DFT results

compound  space group  case  functional  remark  result  lab value
LuAu$_{2}$  P6/mmm  +3.6% uniaxial strain along [0001], other dimensions held  HSE06  without LO-TO splitting  highest optical phonon frequency at Γ 150 cm^-1  -
SnS$_{2}$  R$\bar{3}$m  -1.2% uniaxial strain along [1-100]  HSE06+D3  -  c 18.53 angstrom; density 4.301 g/cm³; mean NN distance 2.540 angstrom; shortest S–X distance (X in the first shell) 2.540 angstrom; d$_{max}$ from S to its first coordination shell 2.559 angstrom; avg. transverse strain ε$_{T}$ 0.280 %  unstrained SnS2 (hexagonal, P-3m1): density = 4.51 g/cm³
Ni5MgAs  P4/mmm  -  rMS-RPBEl  -  density of electronic states g(E) within roughly 0.2 eV on either side of the Fermi level 0.886 states/eV per atom  -
Ag$_{2}$Te$_{2}$S  C2/m  -3% uniaxial strain along [010]  PET-OMat-S (machine-learned potential)  -  volume 28 Å³/atom  -
Ti$_{3}$MoSi$_{4}$  Pmmm  +1.5% biaxial strain in the (001) plane  r2SCAN  -  d$_{max}$ from Ti to its first coordination shell 2.891 angstrom; lattice strain Δd/d$_{0}$ of the (001) planes -1.411 %  -
SrCu$_{3}$O$_{4}$  Cmmm  -  WC  -  magnetic moment 0.0 Bohr magnetons per atom  -
C$_{7}$H$_{6}$IN$_{3}$O$_{4}$S$_{2}$  P1  -  LDA  doubtful: it includes the strain energy of another functional's geometry  heat of formation -0.4 eV per atom  -
SrAlB2O6  R-3  on the lattice of SrInB2O6  PBEsol  -  mean NN distance 1.581 angstrom; mean Al-site bond distance (CN = 6) 1.927 angstrom  -
CaPtO$_{3}$  P6$_{3}$22  -  HSE06  -  volume 14 Å³/atom  CaPtO3 (Cmcm): volume = 11.40 Å³/atom (diffraction)
BaScAgSe3  P21/m  +1.6% biaxial strain in the (001) plane  PBEsol  -  calculated minimum direct energy gap 0.701 eV  -
CV$_{2}$  P$\bar{3}$m1  -  r2SCAN  -  lattice constant a 2.877 angstrom; c 4.502 angstrom; density 5.861 g/cm³; mean NN distance 2.017 angstrom; shortest C–X distance (X in the first shell) 2.017 angstrom; d$_{max}$ from C to its first coordination shell 2.017 angstrom  a = 2.906, c = 4.597 Å (Mo2C type, pseudohexagonal), density = 5.75 g/cm³ (Mo2C type, x-ray)
Y$_{2}$Ni$_{4}$AlGe$_{3}$  P$\bar{4}$m2  -  SevenNet-0 (machine-learned potential)  -  shear modulus (VRH average) 30.17 GPa; Hill Young's modulus E$_{H}$ 83.25 GPa; C11 150.0 GPa; C12 85.12 GPa; C13 105.2 GPa; C33 150.2 GPa  -
Mg$_{6}$PbO$_{8}$  Fm$\bar{3}$m  -  r2SCAN  -  electron effective mass 0.37 m_e  -
CS$_{2}$  P4$_{2}$/mnm  -  HSE06+D3  -  calculated E$_{gap}$ 4.1 eV  -
Ir$_{3}$Sn$_{4}$  C2/m  -  PBEsol  -  lattice constant a 12.47 angstrom; b 4.175 angstrom; c 5.542 angstrom; density 12.59 g/cm³; mean NN distance 2.664 angstrom; conventional unit cell angle β 106.0 degrees  -
TaPt$_{2}$Se$_{3}$Te$_{3}$  Cm  at 8 GPa  HISS  -  density of electronic states g(E) within roughly 0.2 eV on either side of the Fermi level 0.386 states/eV per atom  -